Q: What does PET-OMAD-S (machine-learned potential) give for TiNbC2 in R-3m?
A: The volume is 10 Å³ per atom.

Q: What does PBE+D3(BJ) give for WMo₃Se₈ in Pm?
A: The volume is 20 Å³ per atom.

Experiment gives La3Sn (Pm-3m) a volume of 33.65 Å³/atom (diffraction).
Q: What does PET-MAD-S 1.6 (machine-learned potential) give for La₃Sn in Pm3̄m?
A: The volume is 32 Å³ per atom.

Q: What does MACE-MPA-0 (machine-learned potential) give for Nb₂SiC in P4/mmm (+1% biaxial strain in the (001) plane)?
A: The volume is 14 Å³ per atom.

Task: estimate the DFT-PBE result for Ru₈GeSi₇ in R3.
Answer: volume 13 Å³ per atom

As measured, unstrained HfGeO4 (I41/a) has a volume of 10.34 Å³/atom (diffraction).
Q: What does DFT (LDA) give for HfGeO₄ in Cmmm (+3% biaxial strain in the (001) plane)?
A: The volume is 11 Å³ per atom.

Q: What does DFT (LDA) give for GaSbS3 in C2/m?
A: The volume is 22 Å³ per atom.

Q: What does MACE-MPA-0 (machine-learned potential) give for Pt₃Ge in C2/m (at 3 GPa)?
A: The volume is 15 Å³ per atom.

Task: estimate the PET-OMAD-S+D3(BJ) (machine-learned potential) result for ZrGe₂N₄ in R3m (-1.5% uniaxial strain along [0001]).
Answer: volume 11 Å³ per atom

In experiments on unstrained Cd (P63/mmc), the volume is 21.59 Å³/atom (diffraction).
Task: estimate the DFT-PBEsol result for hcp Cd (+0.75% uniaxial strain along [11-20]).
Answer: volume 21 Å³ per atom

Task: estimate the PET-OMAD-S (machine-learned potential) result for MgCd3O4 in P3m1 (+0.5% uniaxial strain along [0001]).
Answer: volume 15 Å³ per atom

Q: What does DFT-PBEsol give for MoRu in P6̄m2?
A: The volume is 14 Å³ per atom.

Q: What does DFT-PBEsol give for Co3Ni2Si10 in R-3m (-3% uniaxial strain along [1-100])?
A: The volume is 12 Å³ per atom.

Q: What does PET-OMat-S (machine-learned potential) give for FeCu in R-3m?
A: The volume is 12 Å³ per atom.

Q: What does DFT-PBEsol give for HfTi₄N₅ in I4/m (-3% biaxial strain in the (100) plane)?
A: The volume is 9 Å³ per atom.

Task: estimate the MACE-MPA-0 (machine-learned potential) result for TiCoCu₂ in Pmmm (-0.75% uniaxial strain along [100]).
Answer: volume 13 Å³ per atom

As measured, WO3 (P21/c) has a volume of 13.24 Å³/atom (diffraction).
Task: estimate the PET-MAD-S 1.6 (machine-learned potential) result for WO₃ in P4̄2₁m.
Answer: volume 14 Å³ per atom

Q: What does DFT-PBE give for PbCdSe2 in R3m?
A: The volume is 35 Å³ per atom.

When TiSe2 (P-3m1) is measured, the volume is 21.60 Å³/atom (diffraction).
Task: estimate the DFT-PBEsol result for TiSe₂ in P4₂/nmc.
Answer: volume 21 Å³ per atom

When WO2 (P21/c) is measured, the volume is 11.09 Å³/atom (diffraction).
Q: What does DFT-PBEsol give for rutile WO₂?
A: The volume is 11 Å³ per atom.

Task: estimate the DFT (LDA) result for Hg₂SSe in R3̄m.
Answer: volume 21 Å³ per atom

Q: What does MACE-MPA-0 (machine-learned potential) give for SnS₂O₆ in Pa3̄?
A: The volume is 16 Å³ per atom.

Task: estimate the TPSS result for Si₄GeCSn₂ in Cm.
Answer: volume 21 Å³ per atom

Q: What does PET-OMAD-S (machine-learned potential) give for TaTiAl₂ in I4/mmm?
A: The volume is 16 Å³ per atom.